First-principles data

Compound & Symmetry & Functional & Remark & Longitudinal sound velocity v_l (polycrystalline) [km/s] & Isotropic aggregate V_S [km/s] & Debye temperature from elastic wave velocities [K] & measured \\
\hline
Y6SnGeC2 & #225 & HSE06 & - & 5.741 & 3.563 & 413.1 & - \\
La4Ni3PtZn2 & #8 & PBEsol & - & 3.681 & 1.657 & 204.2 & - \\
ZrTa5Al3C3 & #8 & PBEsol & - & 5.748 & 3.343 & 452.8 & - \\
Y2CuIr & #123 & PBEsol & - & 4.268 & 2.161 & 267.4 & - \\
Al3BN2P2 & Cm & PBEsol & - & 9.189 & 5.202 & 731.5 & - \\
HfZrN2 & P4/mmm & PBEsol & - & 6.825 & 3.927 & 573.5 & - \\
Cr5Pb & Cmmm & PBEsol & doubtful & 5.071 & 2.717 & 379.9 & - \\
Mg3BeSe4 & P-43m & PBEsol & - & 4.805 & 2.390 & 278.5 & - \\
SnGeSi8 & #8 & GFN1-xTB (tight binding) & - & 6.738 & 3.669 & 428.7 & - \\
SrSi2 & #212 & PET-OMAD-S (machine-learned potential) & - & 5.333 & 2.974 & 347.8 & Debye temperature = 380 K (polycrystal, from elastic constants, quoted from Hashimoto et al.) \\
VCoSi & #216 & PET-OMat-S (machine-learned potential) & - & 7.436 & 4.082 & 572.2 & - \\
Sr8RuPt3 & #221 & MACE-MPA-0 (machine-learned potential) & - & 2.931 & 1.525 & 156.6 & - \\